We ran r²SCAN+rVV10 on Tb2FeSi2 (C2/m) and found that its bulk modulus B$_0$ is 95 GPa.
We ran r²SCAN+rVV10 on Na$_2$ZrSe$_3$ (C2/m, No. 12) and found that its bulk modulus B$_0$ is 42 GPa.
We ran r²SCAN on Nb$_2$CS MAX phase (P6$_3$/mmc, No. 194) and found that its bulk modulus B$_0$ is 197 GPa.
When Li$_2$CdGeS$_4$ (Pmn2$_1$, No. 31) is calculated with r²SCAN, the bulk modulus B$_0$ is 42 GPa.
We ran r²SCAN on Mg$_3$ZnS$_4$ (P3m1, No. 156) and found that its bulk modulus B$_0$ is 63 GPa.
When Rb$_2$Pd$_3$Se$_4$ (Fddd, No. 70) is calculated with r²SCAN, the bulk modulus B$_0$ is 22 GPa.
When La$_3$ZrSb$_5$ (P6$_3$/mcm, No. 193) is calculated with r²SCAN+rVV10, the bulk modulus B$_0$ is 66 GPa.
When silver antimony selenide (R$\bar{3}$m, No. 166) is calculated with r²SCAN, the bulk modulus B$_0$ is 64 GPa.
When Tm$_4$HfN$_5$ (I4/m, No. 87) is calculated with r²SCAN, the bulk modulus B$_0$ is 207 GPa.
When FeSi$_{31}$B$_{16}$P$_{16}$ (C2, No. 5) is calculated with r²SCAN, the bulk modulus B$_0$ is 126 GPa.
We ran r²SCAN on Ca3TaN3 (Cmcm) and found that its bulk modulus B$_0$ is 88 GPa.
When nickel(II) tungstate (P2/c, No. 13) is calculated with r²SCAN+U, the bulk modulus B$_0$ is 175 GPa. Experiment gives it a bulk modulus of 137 GPa (monoclinic wolframite, powder, high-pressure synchrotron XRD).